Simulation summary

crystal  symmetry  functional  V/N [Å3/atom]  observed
tetragonal Au1 Pb3  #121  EAM (force field)  28  volume = 26.27 Å³/atom (diffraction)
monoclinic C10 Hf1 Ta4 Ti3 V2  #6  DFT-r2SCAN  11  -
tetragonal Nb1 Ni2 Si4 Ta1  #99  MACE-MPA-0 (machine-learned potential)  14  -
orthorhombic Ag2 Br2 S1 Sr2 Te1  #74  DFT-HSE06  27  -
antifluorite dilithium telluride  -  PET-OMat-S (machine-learned potential)  23  volume = 22.93 Å³/atom (diffraction)
monoclinic Ca4 Mg1 Nb1 O6  #12  DFT-PBEsol  12  -
tetragonal Ag1 Al1 Zr1  #107  EAM (force field)  19  -
tetragonal Ag1 Hg4 Pd4  #139  DFT-r2SCAN  18  -